Calculated properties

Formula & Symmetry & Case & Theory & Remark & Average volume per atom [Å³ per atom] & experimental value \\
\hline
TaIrSi & F-43m & - & HSE06 & - & 17.1 & TaIrSi (Pnma): volume 14.64 Å³/atom (diffraction) \\
Cd6Zn2SSe7 & P3m1 & +1.5% biaxial strain in the (0001) plane & BEEF-vdW & - & 29.0 & - \\
Y2Rh & Fm-3m & - & TM & - & 25.8 & - \\
Rb2CaSnO4 & P2/m & - & r²SCAN & - & 16.0 & - \\
Li3As (trilithium arsenide) & Fm-3m & - & AM05 & - & 14.4 & Li3As (P63/mmc): volume 16.27 Å³/atom (diffraction) \\
LaNi4Si & Cmmm & - & HSE06 & - & 14.1 & - \\
Cd3HgSb4As4 & R3m & +3% biaxial strain in the (0001) plane & HSE06 & - & 26.7 & - \\
FeOCl-type hafnium chloronitride & - & - & r2SCAN+D3(BJ) & doubtful: two programs disagree under rev-vdW-DF2 & 19.0 & - \\
Y3GaO6 & Cmc21 & at 4 GPa & SevenNet-l3i5 (machine-learned potential) & - & 13.3 & - \\
Nb2AlC & R3m & - & HSE12 & - & 14.3 & - \\
Ga3AlSb4 & P-43m & - & r²SCAN & - & 29.0 & - \\
MoV2TaC4 & R3m & - & PET-OMat-S (machine-learned potential) & - & 10.0 & - \\
Ni3In2Bi & P6/mmm & - & HISS & - & 17.2 & - \\
BaVN2 & P4/nmm & - & HSE06 & - & 15.1 & - \\
SiGe3 & R3m & biaxial ε∥ = -3%, (0001) plane & r2SCAN+rVV10 & - & 20.8 & - \\
Hf4ZnGaN2 & P-6m2 & - & HSE06 & - & 15.6 & - \\